At the B3PW91 level, NaLuO2 in R3m shows a computed bandgap energy of 5.5 eV.
At the HSE06 level, GaRh2BaAs in #107 (under biaxial strain of +0.5% in the (100) plane) shows a computed bandgap energy of 0.0 eV.
At the GW (G0W0@HSE06) level, Bi4As2Se3S in #8 (remark: doubtful: the step to a band edge, which was taken from another method's bands, may not hold here) shows a computed bandgap energy of 0.7 eV.
At the LDA (VWN) level, Zn2AuLa in #160 shows a computed bandgap energy of 0.0 eV.
At the r2SCAN+D4 level, gallium(II) sulfide in #160 (under biaxial strain of +1.5% in the (0001) plane) shows a computed bandgap energy of 1.8 eV. Experiment gives GaS (3-layer polytype, R3m) a band gap of 2.53 eV (nanostructure, optical).
At the HISS level, P2Te5 in #43 shows a computed bandgap energy of 1.2 eV.
At the HSEsol level, Ni2PtGe3 in #123 shows a computed bandgap energy of 0.0 eV.
According to HSE06, AlBN2 in #31 has a computed bandgap energy of 5.6 eV.